Calculated properties

Q: What does DFT-PBEsol give for Au7Pd in Cmmm (uniaxial [100] strain of -2%)?
A: The DOS near EF (about ±0.2 eV) is 0.328 states/eV per atom and the uniaxial tensile stress (negative in compression) is -1.723 GPa.

When TiH2 (Fm-3m) is measured, the volume is 7.42 Å³/atom (diffraction).
Task: estimate the PET-OMAD-S (machine-learned potential) result for δ-TiH2 in Fm-3m.
Answer: cell volume per atom 7.0 Å³ per atom

Task: estimate the MACE-MPA-0 (machine-learned potential) result for BaSrNb2O6 in P4/mmm.
Answer: bulk modulus B0 163 GPa

Task: estimate the DFT-PBEsol result for ordered Sc0.75Ga0.25N in R-3m.
Answer: ΔHf -1.60 eV/atom

Task: estimate the r2SCAN+rVV10 result for ZrSnS4 in P2/m (+1% uniaxial strain along [001]).
Answer: theoretical energy band gap 0.00 eV

Q: What does DFT-PBE give for Ti5Se4 in I4/m (+0.75% biaxial strain in the (001) plane)?
A: The theoretical energy band gap is 0.00 eV.

Q: What does PET-MAD-S 1.6 (machine-learned potential) give for Hf3SiO8 in Pmm2?
A: The cell volume per atom is 10.8 Å³ per atom.

Q: What does GFN1-xTB (tight binding) give for GeSi2 in Imma (P = 1.5 GPa) (remark: without LO-TO splitting)?
A: The highest phonon wavenumber at q = 0 (without LO–TO splitting) is 456 cm-1.

Q: What does PET-OMat-S (machine-learned potential) give for CGe2Sn3 in P3m1?
A: The ΔHf is 0.41 eV/atom.

Task: estimate the rigid-ion Morse (force field) result for GeSi2O6 in C2 (+1% biaxial strain in the (001) plane).
Answer: strain energy 0.631 meV/atom and mean in-plane normal stress in the tension-positive convention 0.748 GPa

Q: What does PBE+D3(BJ) give for AsBiSeTe2 in R3m?
A: The G_VRH is 27.44 GPa, the E_VRH is 67.60 GPa, the C11 is 92.14 GPa, the C12 is 20.54 GPa, the C13 is 28.33 GPa and the C33 is 50.59 GPa.

Q: What does DFT-r2SCAN give for O6PbSnTi2 in P4/mmm (P = 1.5 GPa)?
A: The unit-cell parameter a is 3.915 Å, the lattice parameter c is 7.830 Å, the density is 7.160 g/cm^3, the mean distance to the closest neighbouring atom is 2.116 Å, the shortest O–neighbor distance in the first coordination shell is 1.947 Å and the largest O–ligand distance in the first coordination shell is 1.968 Å.

As measured, La4O12Ti3 (R-3) has a band gap of 3.9 eV (powder, diffuse reflectance).
Q: What does PW91 give for La4O12Ti3 in R-3?
A: The theoretical direct gap Eg,dir is 3.011 eV.

Experimentally, Ga1.5Al0.5O3 (alloy, monoclinic beta, C2/m) has a band gap of 5.15 eV (film, XPS energy loss onset).
Task: estimate the HSE06@PBE result for ordered Ga1.5Al0.5O3 in Cm.
Answer: theoretical energy band gap 4.50 eV

Task: estimate the PBE+D3 result for ordered K0.5Na0.5HTe in Pm.
Answer: conduction-band effective mass 0.31 m_e

Q: What does DFT-PBEsol give for ordered Y3Sc0.5Ga0.5N4 in C2/m (under uniaxial strain of +3% in the [010] direction, other dimensions fixed)?
A: The mean distance to the closest neighbouring atom is 2.371 Å, the shortest N–neighbor distance in the first coordination shell is 2.308 Å and the largest N–ligand distance in the first coordination shell is 2.444 Å.